{"compound": "orthorhombic vanadium pentoxide", "space_group": "Cmm2", "lab value": "V2O5 (Pmmn): volume 12.65 Å³/atom (diffraction)", "method": "DFT (r2SCAN)", "volume [Å³/atom]": 12.5}
{"compound": "K2HgI2F2", "space_group": "I4/mmm", "method": "optB86b-vdW", "volume [Å³/atom]": 27.9}
{"compound": "NiCr2Se3S", "space_group": "Cm", "method": "DFT (r2SCAN)", "volume [Å³/atom]": 18.1}
{"compound": "rhombohedral InGeF6", "space_group": "R-3", "method": "r²SCAN+rVV10", "volume [Å³/atom]": 13.6}